[HSE] Cd2ZnS3 (Cm, No. 8): onset of strong absorption (10 per μm) = 3.693 eV, reflectance at 589 nm = 18.35 %, refractive index at 589 nm = 2.499, extinction coefficient at 589 nm = 0.004, refractive index at 193 nm = 2.958, extinction coefficient at 193 nm = 1.530
[HSE] CdHgMg3Se5 (Cm, No. 8): onset of strong absorption (10 per μm) = 3.255 eV, reflectance at 589 nm = 21.86 %, refractive index at 589 nm = 2.720, extinction coefficient at 589 nm = 0.290, refractive index at 193 nm = 2.576, extinction coefficient at 193 nm = 1.926
[r²SCAN] Cd2ZrO4 (P4322, No. 95): onset of strong absorption (10 per μm) = 3.749 eV, reflectance at 589 nm = 13.53 %, refractive index at 589 nm = 2.164, extinction coefficient at 589 nm = 0.000, refractive index at 193 nm = 1.946, extinction coefficient at 193 nm = 1.104
[GGA-PBEsol] HfTi2GeO8 (Cmmm, No. 65): onset of strong absorption (10 per μm) = 3.114 eV, reflectance at 589 nm = 21.66 %, refractive index at 589 nm = 2.741, extinction coefficient at 589 nm = 0.005, refractive index at 193 nm = 2.487, extinction coefficient at 193 nm = 1.341
[r²SCAN] Tl3WO3F3 (R3): onset of strong absorption (10 per μm) = 3.957 eV, reflectance at 589 nm = 13.70 %, refractive index at 589 nm = 2.175, extinction coefficient at 589 nm = 0.000, refractive index at 193 nm = 2.064, extinction coefficient at 193 nm = 1.085
[HSE] ScTaO4 (Pnc2): onset of strong absorption (10 per μm) = 5.764 eV, reflectance at 589 nm = 13.07 %, refractive index at 589 nm = 2.133, extinction coefficient at 589 nm = 0.000, refractive index at 193 nm = 3.192, extinction coefficient at 193 nm = 0.903
[r²SCAN] WO3 (R-3c): onset of strong absorption (10 per μm) = 2.111 eV, reflectance at 589 nm = 33.90 %, refractive index at 589 nm = 3.730, extinction coefficient at 589 nm = 0.447, refractive index at 193 nm = 1.077, extinction coefficient at 193 nm = 1.251 [measured: WO3 (P21/c): refractive index 2.5 (single crystal, 298 K, mean of principal indices, modified Chaulnes method)]
[HSE] MgO (magnesium oxide): onset of strong absorption (10 per μm) = 7.062 eV, reflectance at 589 nm = 6.004 %, refractive index at 589 nm = 1.649, extinction coefficient at 589 nm = 0.000, refractive index at 193 nm = 1.883, extinction coefficient at 193 nm = 0.002 [measured: refractive index 1.7227 (polycrystal, at 1000 nm, 293 K)]
[GGA-PBEsol] Li2CdGeO4 (Pmn21), Hg substituting for Cd, 1 in 4: onset of strong absorption (10 per μm) = 3.194 eV, reflectance at 589 nm = 13.33 %, refractive index at 589 nm = 2.150, extinction coefficient at 589 nm = 0.011, refractive index at 193 nm = 1.970, extinction coefficient at 193 nm = 0.497
[HSE12] La3AuO6 (P2/m, No. 10): onset of strong absorption (10 per μm) = 4.764 eV, reflectance at 589 nm = 12.95 %, refractive index at 589 nm = 2.124, extinction coefficient at 589 nm = 0.000, refractive index at 193 nm = 2.566, extinction coefficient at 193 nm = 0.513
[mBJ] ZrO2 (zirconia) (Pnma, No. 62): onset of strong absorption (10 per μm) = 5.621 eV, reflectance at 589 nm = 10.89 %, refractive index at 589 nm = 1.985, extinction coefficient at 589 nm = 0.000, refractive index at 193 nm = 2.557, extinction coefficient at 193 nm = 1.011 [measured: ZrO2 (phase not stated): refractive index 2.19]
[HSE] B8C4Se3S (C2, No. 5): onset of strong absorption (10 per μm) = 4.970 eV, reflectance at 589 nm = 21.92 %, refractive index at 589 nm = 2.760, extinction coefficient at 589 nm = 0.001, refractive index at 193 nm = 4.304, extinction coefficient at 193 nm = 1.012